Computed values

PdNi₂Al [No. 123], at a pressure of 2.5 GPa
functional: HSE06
lowest optical-branch frequency at the BZ center (negative for an imaginary mode): 157.8 1/cm

Ta₃Rh₅ [No. 38]
functional: PET-MAD-S 1.6 (machine-learned potential)
remark: without LO-TO splitting
highest phonon wavenumber at q = 0 (without LO–TO splitting): 221 1/cm

Sn3SSe5 [R3], +3.6% shear strain between [1-100] and [11-20]
functional: evGW0@r2SCAN
calculated direct band gap: 1.562 eV
experiment: unstrained Sn3SSe5 (alloy, P-3m1): optical gap 1.41 eV (300 K, piezoreflectance)

Lu₂N [No. 141]
functional: r2SCAN
volume per atom: 18.6 Å³ per atom

SrLi2Al3 [P6/mmm]
functional: HSE06
calculated energy band gap: 0.00 eV

Ac₄N₂O₃ [No. 12]
functional: PBEsol
formation energy from the elements: -2.27 eV per atom

NaScPb₂O₆ [No. 146], -0.5% (10-10) biaxial strain
functional: PBEsol
remark: doubtful
low-frequency dielectric constant: 16.1

RuRh [No. 129]
functional: r2SCAN
ρ: 12.44 g cm⁻³
⟨d_NN⟩: 2.665 angstrom
lattice parameter along the a axis: 2.678 angstrom
c-axis lattice parameter: 7.596 angstrom
Rh-site bond length averaged over the 12 nearest neighbours: 2.692 angstrom

BaSrMo₂O₈ [No. 6], biaxially strained by +1.6% in the (100) plane, cell otherwise fixed
functional: HSE06
calculated energy band gap: 5.65 eV
experiment: BaSrMo2O8 (alloy, I41/a): band gap 4.71 eV (nanostructure, UV-visible absorption)

antiperovskite Cu₃ZnN
functional: PBEsol
volume per atom: 11.6 Å³ per atom

In₂AlGa₃As₄Sb₂ [No. 8]
functional: HSE06
excess enthalpy over a mechanical mixture of Cm InGa₂As₂Sb and Cm InAl₂As₂Sb: 7.140 meV per atom

ErSeF [P4/nmm], on the lattice of ErSF
functional: HSE12s
calculated energy band gap: 0.00 eV

Hf₂TiSe₄S₂ [No. 12]
functional: r2SCAN+D3(BJ)
formation energy from the elements: -1.57 eV per atom

Mg₃Y₃RhSi₂ [No. 189]
functional: PBEsol
calculated energy band gap: 0.00 eV

Ge₂Sn₃ [No. 74]
functional: PBEsol
bulk modulus B: 49 GPa

TeSe3O8 [Ama2], -2% uniaxial strain along [010]
functional: HSE06+D3(BJ)
remark: without LO-TO splitting
highest phonon wavenumber at q = 0 (without LO–TO splitting): 940 1/cm